{"compound": "tetragonal BiPOS2", "space_group": "P4/nmm, #129", "method": "LDA", "volume [Å³ per atom]": 17}
{"compound": "monoclinic ZrAg2Cs2Se4", "space_group": "C2, #5", "method": "vdW-DF-C09", "remark": "doubtful: it includes the strain energy of another functional's geometry", "energy relative to the C222 order with 100% unlike pairs [meV/atom]": 120.6}
{"compound": "D019 InNi3", "system": "+3% biaxial strain in the (0001) plane", "method": "PBEsol", "lattice constant a [Å]": 5.424, "lattice constant c [Å]": 4.072, "density [g/cm³]": 9.312, "mean distance to the nearest neighbour [Å]": 2.533, "shortest distance from Ni to its first shell of neighbours [Å]": 2.497, "longest distance from Ni to its first shell of neighbours [Å]": 2.921, "measured": "unstrained InNi3 (P63/mmc): a = 5.332, c = 4.234 Å"}
{"compound": "monoclinic In3PAsSb", "space_group": "Pm, #6", "system": "+1% biaxial strain in the (001) plane", "method": "PET-OMAD-S (machine-learned potential)", "volume [Å³ per atom]": 30}
{"compound": "Sc3GeN", "space_group": "Pm-3m", "system": "at 6 GPa", "method": "HSE12", "theoretical band gap [eV]": 0.0}
{"compound": "orthorhombic GaY3O6", "space_group": "Cmc2_1, #36", "system": "at 5 GPa", "method": "DD-RSH-CAM", "theoretical band gap [eV]": 6.8, "measured": "GaY3O6 (Cmc21) at ambient pressure: band gap 5.49 eV (powder, UV-visible absorption)"}
{"compound": "CaLi4As2", "space_group": "R-3m", "method": "PBEsol", "density [g/cm³]": 2.942, "mean distance to the nearest neighbour [Å]": 2.621, "lattice constant a [Å]": 4.318, "lattice constant c [Å]": 22.82, "mean distance from the As site to its 10 nearest neighbours [Å]": 2.783}
{"compound": "ZnIn3AsSe4", "space_group": "P1", "system": "P1 order with 39% unlike pairs", "method": "r2SCAN", "energy relative to the P1 order with 50% unlike pairs [meV/atom]": 10.07}
{"compound": "orthorhombic CrCuSrS3", "space_group": "Cmcm, #63", "system": "spins up-up-down", "method": "SCAN0", "theoretical band gap [eV]": 2.3}
{"compound": "hexagonal La2S2HF", "space_group": "P-6m2, #187", "system": "on the lattice of La2Se2HF", "method": "HSE06", "elastic Debye temperature [K]": 332.9}
{"compound": "monoclinic Mg2Fr4Se3O", "space_group": "Cm, #8", "method": "HSE06", "theoretical band gap [eV]": 2.6}
{"compound": "hexagonal TlLaSeTe", "space_group": "P-6m2, #187", "system": "-1.6% biaxial strain in the (0001) plane", "method": "HSE06", "theoretical smallest direct gap [eV]": 2.684, "energy relative to the unstrained cell [meV/atom]": 3.616, "mean in-plane stress, positive in tension [GPa]": -1.018}
{"compound": "orthorhombic CSe", "space_group": "Pnma, #62", "system": "at 1 GPa", "method": "LDA", "hole mass (harmonic mean over directions) [m_e]": 2.438}
{"compound": "orthorhombic VBa2O3H", "space_group": "Immm, #71", "system": "at 12 GPa", "method": "HSE06", "longest distance from V to its first shell of neighbours [Å]": 1.959, "change in volume [%]": -9.208}
{"compound": "rhombohedral ScLa2Te", "space_group": "R-3m, #166", "method": "PBEsol", "remark": "without LO-TO splitting", "highest zone-center phonon frequency [cm⁻¹]": 182}
{"compound": "orthorhombic arsenic monosulfide", "space_group": "Cmc2_1, #36", "method": "HSE06+D3(BJ)", "remark": "doubtful: it includes the strain energy of another functional's geometry", "energy relative to the C2/c structure [meV/atom]": 286.1}